DFT results

At the MACE-MPA-0 (machine-learned potential) level, Hf$_{2}$PbBaO$_{6}$ (space group P4/mmm) shows a ΔE$_{f}$ of -3.11 eV atom⁻¹.
At the PET-OMAD-S (machine-learned potential) level, AlZn$_{6}$Sb (space group R$\bar{3}$m) shows a ΔE$_{f}$ of 0.11 eV atom⁻¹.
According to DFT-LDA, W$_{2}$SSe$_{3}$ (space group P$\bar{6}$m2) has a ΔE$_{f}$ of -0.66 eV atom⁻¹.
According to GGA-PBE, NaLiPNbS$_{6}$ (space group R3) has a ΔE$_{f}$ of -0.64 eV atom⁻¹.
At the DFT-LDA level, PbCaSe$_{2}$ (space group R$\bar{3}$m) shows a ΔE$_{f}$ of -1.38 eV atom⁻¹.
At the DFT-LDA level, MoSnO$_{5}$ (space group Amm2) (remark: doubtful: it includes the strain energy of another functional's geometry) shows a ΔE$_{f}$ of -2.02 eV atom⁻¹.
According to LAK, Si$_{8}$C$_{7}$Ge (space group Pm) (remark: doubtful: it includes the strain energy of another functional's geometry) has a ΔE$_{f}$ of 0.00 eV atom⁻¹.
At the PET-OMat-S (machine-learned potential) level, GaIn$_{3}$N$_{4}$ (space group Pm) shows a ΔE$_{f}$ of -0.07 eV atom⁻¹.
Measurements on TiZrO4 (alloy, Pbcn) find a formation enthalpy of -2024 kJ/mol, or -3.496 eV/atom (298.15 K, oxide-melt solution calorimetry). According to MACE-MPA-0+D3(BJ) (machine-learned potential), TiZrO$_{4}$ (space group P2$_{1}$/m) has a ΔE$_{f}$ of -3.34 eV atom⁻¹.
At the GGA-PBE level, ScTlCaN$_{2}$ (space group R3m) (remark: doubtful: it includes the strain energy of another functional's geometry) shows a ΔE$_{f}$ of -0.80 eV atom⁻¹.
According to PET-OMat-S+D3(BJ) (machine-learned potential), Al$_{2}$GaSc$_{2}$Sb$_{5}$ (space group Cm) (ordering with Cm symmetry, 50% of pairs unlike) has a ΔE$_{f}$ of -0.14 eV atom⁻¹.
According to GGA-PBEsol, SnPdNi$_{2}$ (space group Fm$\bar{3}$m) has a ΔE$_{f}$ of -0.26 eV atom⁻¹.
According to r²SCAN, Ga$_{2}$NbMn (space group Pmn2$_{1}$) (remark: not the ground state; doubtful: it includes the strain energy of another functional's geometry) has a ΔE$_{f}$ of -0.19 eV atom⁻¹.
According to GGA-PBEsol, Mo$_{2}$TiZrSi$_{4}$ (space group Pmm2) has a ΔE$_{f}$ of -0.41 eV atom⁻¹.
At the GGA-PBEsol level, TaLi$_{7}$O$_{6}$ (space group R3) shows a ΔE$_{f}$ of -2.27 eV atom⁻¹.
At the revPBE level, V$_{3}$ZrSi$_{2}$Ge$_{2}$ (space group Pm) shows a ΔE$_{f}$ of -0.30 eV atom⁻¹.
At the GGA-PBE level, InGe$_{2}$N (space group P6$_{3}$/mmc) shows a ΔE$_{f}$ of 0.42 eV atom⁻¹.
According to PET-OMAD-S (machine-learned potential), a free-standing 2D crystal of MoHfS$_{4}$ has a ΔE$_{f}$ of -1.09 eV atom⁻¹.
At the GGA-PBE level, VScAs$_{2}$ (space group R$\bar{3}$m) (remark: doubtful: it includes the strain energy of another functional's geometry) shows a ΔE$_{f}$ of -0.78 eV atom⁻¹.
According to vdW-DF-C09, MnFeNi6 (space group P4/mmm) (remark: doubtful: it includes the strain energy of another functional's geometry) has a ΔE$_{f}$ of -0.08 eV atom⁻¹.
According to rVV10, Hf5TiN6 (space group P4/mmm) (remark: doubtful: it includes the strain energy of another functional's geometry) has a ΔE$_{f}$ of -1.72 eV atom⁻¹.
According to vdW-DF-C09, GaB$_{3}$N$_{2}$Sb$_{2}$ (space group R3m) (remark: doubtful: it includes the strain energy of another functional's geometry) has a ΔE$_{f}$ of 0.15 eV atom⁻¹.
According to GGA-PBEsol, Tl2SnF6 (space group P-3m1) has a ΔE$_{f}$ of -2.23 eV atom⁻¹.
According to DFT-LDA, Ge$_{3}$Hf$_{3}$N$_{8}$ (space group P$\bar{6}$) (remark: doubtful: it includes the strain energy of another functional's geometry) has a ΔE$_{f}$ of -1.13 eV atom⁻¹.